First-principles data

GaInAl2Te3Se in Immm, no. 71, (010) facet, thickness t = 11.7 Å by GGA-PBEsol -> density of states within about 0.2 eV of the Fermi level 0.423 states/eV per atom
InAlN2 in Pmc2_1, no. 26 by r²SCAN -> density 5.519 g/cm³, mean distance to the nearest neighbour 1.956 Å, mean distance from In to its 4 nearest neighbours 2.156 Å, mean distance from Al to its 4 nearest neighbours 1.906 Å
TaNaO3 in R3c, no. 161, (11-20) facet, thickness t = 8.2 Å by r²SCAN -> ionization energy 6.83 eV
Sn2Cu12SiGe in Fmm2, no. 42 by rSCAN (remark: doubtful: it includes the strain energy of another functional's geometry) -> energy of mixing from Cu6SnGe and Cu6SnSi in the Pmm2 structure 0.182 meV/atom
InAlO3 in C2/m, (100) surface, 18.9 Å film by PBE0@PBE -> calculated band gap 4.82 eV
eta2-CuAl in C2/m, no. 12, Sn at the Al position (next to 6 Al and 6 Cu), x_Sn = 20% by r²SCAN+D3(BJ) -> density of states within about 0.4 eV of the Fermi level 0.226 states/eV per atom
Al2ScYN4 in R-3m, no. 166, (11-20) facet, thickness t = 6.2 Å by GGA-PBE -> electron affinity 2.11 eV
In2Ga2Al2SbAs5 in C2 by MACE-MPA-0 (machine-learned potential) -> shear modulus (Hill average) 26.59 GPa, Young's modulus (Hill average) 69.21 GPa, highest zone-centre vibration of the computed cell 320.4 cm⁻¹, energy of mixing from InGaAlSb3 and InGaAlAs3 in the Imm2 structure 14.37 meV/atom, Poisson's ratio (Hill average) 0.302, Vickers hardness (empirical estimate) 4.015 GPa
Co in Fm-3m, no. 225, (001) facet, thickness t = 15.6 Å by GGA-PBEsol -> work function 4.77 eV; vs experimental value: Co (fcc, Fm-3m): work function 5 eV
PbNa6O5 in I4mm, no. 107, (100) facet, thickness t = 7.8 Å by GGA-PBE -> ionization energy 3.71 eV
tetragonal TiPbO3 in P4mm, no. 99, N at the O position (1-fold site), x_N = 16.7% by SCAN (remark: doubtful) -> net spin moment of the cell 0.913 μB
InGaS2 in R3m by r²SCAN+D3(BJ) -> calculated band gap 1.36 eV
ReSTe in P6_3mc, no. 186 by PBE+D3(BJ) -> formation energy -0.12 eV per atom
SnZr2GeO8 in I-42m, no. 121 by GGA-PBEsol -> electron effective mass 0.43 electron masses
L12 ZnPt3 in Pm-3m, no. 221, neutral Zn-on-Pt antisite, supercell size: 32 atoms by GGA-PBE -> density of states within about 0.4 eV of the Fermi level 0.710 states/eV per atom
Cd4MgS4Te in I-4m2, no. 119, (100) facet, thickness t = 4.3 Å by GGA-PBE -> ionization energy 5.27 eV
anatase HfO2 in I4_1/amd, no. 141, (001) facet, thickness t = 5.3 Å by GGA-PBE -> calculated band gap 3.76 eV; vs experimental value: bulk HfO2 (phase not stated): band gap 5.8 eV
WNbSe4 in P-6m2, no. 187, neutral Nb-site vacancy, supercell size: 24 atoms by r²SCAN+D3(BJ) -> density of states within about 0.4 eV of the Fermi level 0.260 states/eV per atom
SnSiO4 in P-42_1m, no. 113, (100) facet, thickness t = 9.1 Å by GGA-PBE -> mean distance to the nearest neighbour 1.767 Å, distance between the film's outermost nuclei 8.827 Å, shortest distance between two atoms 1.643 Å
W4RbCsO12 in F-43m, no. 216 by DFT-LDA -> density 7.028 g/cm³, mean distance to the nearest neighbour 2.064 Å, lattice constant a 10.27 Å, mean distance from Cs to its 6 nearest neighbours 3.232 Å, mean distance from Rb to its 6 nearest neighbours 3.222 Å
In2Sc5N7 in R-3m, no. 166, Ti at the Sc position (site 1 of 3), x_Ti = 6.67% by GGA-PBE -> lattice constant a 3.228 Å, lattice constant c 54.93 Å, mean distance from the doped site to its 6 nearest neighbours 2.176 Å, change in volume per atom -0.859 %
Sc2BiO4Br in P4/mmm, (101) surface, 7.2 Å film by GGA-PBEsol -> mean distance to the nearest neighbour 2.089 Å, distance between the film's outermost nuclei 6.243 Å, shortest distance between two atoms 1.904 Å
VTa2CN2 in Amm2, no. 38, (010) facet, thickness t = 4.5 Å by GGA-PBE -> work function 4.05 eV
Ge2SSe in Pmc21, sheet, 2 layers by rev-vdW-DF2 (remark: doubtful) -> ionization energy 4.77 eV; vs experimental value: Ge2SSe (alloy, Pnma): ionisation energy 5.6 eV (XPS)